DFT results

Mg substituting for Sn in SnGeSi10 (P3m1) (1 in 4) was studied in DFT-HSE06 (remark: doubtful: it includes the strain energy of another functional's geometry), where its energy of substitution equals 1.13 eV.
Within r2SCAN+SOC, Hf<sub>2</sub>Rh<sub>3</sub>TaZn<sub>6</sub> (Cmm2) is found to have an atomic volume of 15.4 A^3/atom.
A sheet of TaWS3Te (Cm) (2 layers) was studied in DFT (LDA) (remark: doubtful), where its WF equals 5.87 eV.
The (110) surface of TiPtCuAl (F-43m) (6.5 Å film) was studied in DFT-HSE06, where its theoretical bandgap equals 0.00 eV.
ordered Zn<sub>0.125</sub>Hg<sub>0.875</sub>Se<sub>0.5</sub>Te<sub>0.5</sub> (P3m1) was studied in DFT-r2SCAN, where its formation energy per atom equals -0.25 eV/atom.
In experiments on bulk AgCl6Cs2Fe (cubic double perovskite, Fm-3m), the band gap is 1.6 eV (UV-Vis diffuse reflectance). The (110) surface of AgCl<sub>6</sub>Cs<sub>2</sub>Fe (Fm-3m) (7.1 Å thin film) was studied in AM05 (remark: not the ground state), where its theoretical bandgap equals 0.39 eV.
Within PET-OMAD-S (machine-learned potential), a neutral S interstitial in S<sub>8</sub>TaZr<sub>3</sub> (R-3m) (24-site supercell, all Δμ = 0 relative to the elemental phases) (remark: doubtful: it includes the strain energy of another functional's geometry) is found to have a ΔE<sub>f</sub> of 0.75 eV.
Within OFR2, a neutral vacancy on the Pt sublattice in Cu<sub>4</sub>LaPt (F-43m) (24-site supercell, all Δμ = 0 relative to the elemental phases) (remark: doubtful: it includes the strain energy of another functional's geometry) is found to have a ΔE<sub>f</sub> of 1.96 eV.
A neutral Ga vacancy (next to 3 N) in Ga3N2As (P63mc) (48-atom cell, from the pure elements) was studied in PET-OMat-S (machine-learned potential), where its ΔE<sub>f</sub> equals 1.07 eV.
Within r2SCAN+rVV10, Cl incorporated on the S sublattice (site 3 of 3) in PtS<sub>3</sub>SeZr (P3m1) (sublattice concentration 1/12) (remark: doubtful: it includes the strain energy of another functional's geometry) is found to have an energy of substitution of -0.22 eV.
The (110) surface of Pd<sub>4</sub>Ti (I4/m) (4.4 Å thin film) was studied in r2SCAN+SOC, where its density of states within about 0.2 eV of the Fermi energy equals 0.962 states/eV per atom.
SnV<sub>8</sub> (I4/mmm) was studied in HISS, where its theoretical bandgap equals 0.00 eV.
H<sub>2</sub>LuO<sub>2</sub>S<sub>2</sub>Y (Pm) was studied in DFT-PBEsol, where its polycrystalline longitudinal sound velocity equals 4.849 km/s, its speed of sound (shear waves, polycrystal) equals 2.538 km/s and its θ<sub>D</sub>^el equals 345.6 K.
Within DFT (LDA), a neutral Al-on-B antisite in GaAlBN3 (Cmc21) (24-atom cell) is found to have a theoretical widest DOS gap near the Fermi level E<sub>F</sub> of 3.687 eV and a theoretical E<sub>LUMO</sub> − E<sub>HOMO</sub> of 3.687 eV.
Within DFT-PBEsol, the (001) surface of RbSmC2O6 (C2/c) (13.3 Å film) is found to have a surface energy γ of 0.31 J/m^2.
Co incorporated on the Fe sublattice in BFe (Cmcm) (sublattice concentration 1/12) was studied in AM05 (remark: doubtful: the result may owe much to the strain of another method's geometry), where its total magnetic moment per cell equals 16.3 μ_B and its largest local spin magnetic moment μ<sub>spin</sub> equals 1.554 μ_B.